Calculated properties

crystal & symmetry & system & method & remark & V/N [Å^3/atom] & observed \\
\hline
Cs2MnBr4 & I4/mmm & - & DFT (PBEsol) & not the ground state & 35.5 & Cs2MnBr4 (Pnma): volume 38.27 Å³/atom (diffraction) \\
ordered MgS0.5Te0.5 & Pmc21, No. 26 & - & DFT (PBEsol) & - & 27.4 & - \\
Ti3MoRu3Co & P4mm & +1% biaxial strain in the (100) plane & hybrid DFT (HSE06) & doubtful & 14.3 & - \\
C6H5PO3 & P21/m, No. 11 & at 1 gigapascals & HSE06+D3 & - & 10.3 & - \\
Co5Al4Si & P4/mmm, No. 123 & - & PET-OMat-S (machine-learned potential) & - & 11.4 & - \\
Ni2CoCuIn8 & P422 & - & PET-OMat-S (machine-learned potential) & - & 19.3 & - \\
UIrSb & F-43m, No. 216 & - & MACE-MPA-0 (machine-learned potential) & - & 23.4 & - \\
TiCu6Al5 & Cmmm, No. 65 & - & r2SCAN+rVV10+SOC & - & 13.1 & - \\
Co2PdSi2 & P4/mbm & - & PET-OMat-S (machine-learned potential) & - & 11.9 & - \\
Ni2SnSb & P-6m2, No. 187 & biaxial ε_∥ = +1.5%, (11-20) plane & DFT (r2SCAN) & - & 17.2 & - \\
AgAlSeSO8 & C2/m, No. 12 & C2/m-ordered, unlike-pair fraction 0% & DFT (r2SCAN) & doubtful: it relaxed to a cell whose proportions differ from the given one's by over 8% & 12.5 & - \\
Hf2Sn3S6Se4 & P3m1 & at 2 GPa & rev-vdW-DF2 & - & 22.6 & - \\
HfScIr2 & P42/mmc & +1.2% uniaxial strain along [100] & hybrid DFT (HSE06) & - & 17.0 & - \\
Ba2Sc2O5 & Pbam, No. 55 & - & DFT (PBEsol) & - & 15.3 & - \\
PbSi7C2 & Cm, No. 8 & - & GFN1-xTB (tight binding) & - & 18.5 & - \\
Sr2LuBiO6 & C2/m & +1.6% biaxial strain in the (010) plane & PET-OMat-S (machine-learned potential) & - & 15.3 & - \\